rutile titania, under biaxial strain of +1.5% in the (100) plane / rigid-ion Morse (force field) / strain energy: 5.879 meV/atom / average in-plane normal stress (+ tensile, − compressive): 5.907 GPa
fluorite-type SnO2 (space group Fm-3m), on the lattice of ZrO2 / PET-OMat-S (machine-learned potential) / wavenumber of the lowest-lying optical phonon at the Brillouin zone centre (negative if imaginary): 300.6 cm-1
Zn₃SSe₂ (space group I-4m2, no. 119), -3% uniaxial strain parallel to [001] / MACE-MPA-0 (machine-learned potential) / wavenumber of the lowest-lying optical phonon at the Brillouin zone centre (negative if imaginary): 65.45 cm-1
TiMoN₂ (space group P-6m2, no. 187) / PET-MAD-S 1.6 (machine-learned potential) / c44: 217.3 GPa
stishovite (silicon dioxide) (space group P4₂/mnm, no. 136), under +3.6% shear between [001] and [100] / PBE (remark: without LO-TO splitting) / highest phonon wavenumber at q = 0 (without LO–TO splitting): 907 cm-1 [observed: unstrained SiO2 (rutile (stishovite), P42/mnm): highest zone-centre phonon 967 cm⁻¹ (Raman scattering)]
Cu₂InAlO₄ (space group C2/m, no. 12), under biaxial strain of +0.5% in the (001) plane / AM05 (remark: doubtful) / harmonic mean of the directional hole effective masses: 2.946 m0
HfCoNiSi₂ (space group I-4m2, no. 119), +3% uniaxial strain parallel to [001] / LDA / net spin moment: 0.0 μB per atom
Al₂SeS (space group P-6m2, no. 187) / r²SCAN+D3(BJ) / cell volume per atom: 23 Å^3/atom
Ba₂ZrTiO₆ (space group Fm-3m, no. 225) / LDA / computed band gap Eg: 2.3 eV [observed: Ba2ZrTiO6 (alloy, Pm-3m): band gap 3.3 eV (diffuse reflectance)]
SnGeO4 (space group Cmmm) / PBEsol (remark: doubtful) / static relative permittivity: 14
AlBN₂ (space group P-6m2, no. 187) / PBE+D3(BJ) (remark: doubtful) / E_form: -0.4 eV atom⁻¹
Cd₄S₂SeTe (space group C2/m, no. 12) / MACE-MPA-0 (machine-learned potential) (remark: without LO-TO splitting) / highest phonon wavenumber at q = 0 (without LO–TO splitting): 208 cm-1
BaAl₂ (space group Fd-3m, no. 227) / PW91 / E_form: -0.3 eV atom⁻¹
Ga₂SeTe₂, isolated sheet / PBEsol (remark: doubtful) / work function Φ: 5.0 eV
Cd₂PCl, isolated sheet / MS2 (remark: doubtful) / IP: 4.6 eV
In₃Al₃P₂As₄ (space group Cm, no. 8), under biaxial strain of +1.6% in the (010) plane / PBEsol / effective mass of electrons: 0.06 m0
Ba₂SrP₂O₈ (space group R-3m, no. 166) / revTPSS (remark: doubtful: it includes the strain energy of another functional's geometry) / E_form: -2.9 eV atom⁻¹
Pt₂Ni₂GeSi₃ (space group Pm, no. 6), under biaxial strain of -2% in the (010) plane / PBE / DOS within ~0.2 eV of EF: 0.324 states/eV per atom / strain energy: 7.310 meV/atom / average in-plane normal stress (+ tensile, − compressive): -4.218 GPa
Hf₂Sn₂S₇Se (space group Cm, no. 8), under biaxial strain of +2% in the (001) plane / PBEsol / strain energy: 5.068 meV/atom / average in-plane normal stress (+ tensile, − compressive): 1.774 GPa
NaYAsBr (space group P4/mmm, no. 123), under biaxial strain of -3% in the (001) plane / CHGNet 0.3.0 (machine-learned potential) / strain energy: 17.39 meV/atom / average in-plane normal stress (+ tensile, − compressive): -3.941 GPa
CdGeS₂ (space group I4/mcm, no. 140), (001) plane strained biaxially by +3.6%, remaining dimensions unchanged / PBE (remark: doubtful: it includes the strain energy of another functional's geometry) / strain energy: -11.38 meV/atom
Al₄PSb₃ (space group Pmm2, no. 25) / PET-OMAD-S (machine-learned potential) / cell volume per atom: 27 Å^3/atom
Ga₂ScInN₄ (space group P2/m, no. 10) / LDA / E_form: -0.7 eV atom⁻¹
PbCdSSe (space group P3m1, no. 156), +0.5% uniaxial strain parallel to [11-20] / SCAN / computed band gap Eg: 0.8 eV
CaCd₃Zn₂O₆ (space group P3m1, no. 156) / PBE / cell volume per atom: 16 Å^3/atom
TaIrCo₂ (space group P4/mmm, no. 123) / LDA / cell volume per atom: 12 Å^3/atom
Cd₃ZnSe₄ (space group Pm, no. 6), at 4 gigapascals / PBEsol+SOC / computed band gap Eg: 0.6 eV
Nb₂CO (space group R-3m, no. 166) / LDA / DOS within ~0.2 eV of EF: 0.300 states/eV per atom / mean Fermi velocity ⟨vF⟩: 7.212 10⁵ m/s
Fe₃TlSe₃ (space group P6₃/m, no. 176), AFM, alternating (0001) planes / PBE / cell volume per atom: 21 Å^3/atom
ZrTiSi₂ (space group Pmn2₁, no. 31) / PBE / DOS within ~0.2 eV of EF: 0.288 states/eV per atom
CaMgCl₄ (space group C2/m, no. 12), +2% uniaxial strain parallel to [010] / PET-OMAD-S+D3(BJ) (machine-learned potential) / cell volume per atom: 23 Å^3/atom
Ba2FeMoSe6 (space group I4/m), at 4.5 GPa / PBEsol (remark: doubtful) / cell volume per atom: 23 Å^3/atom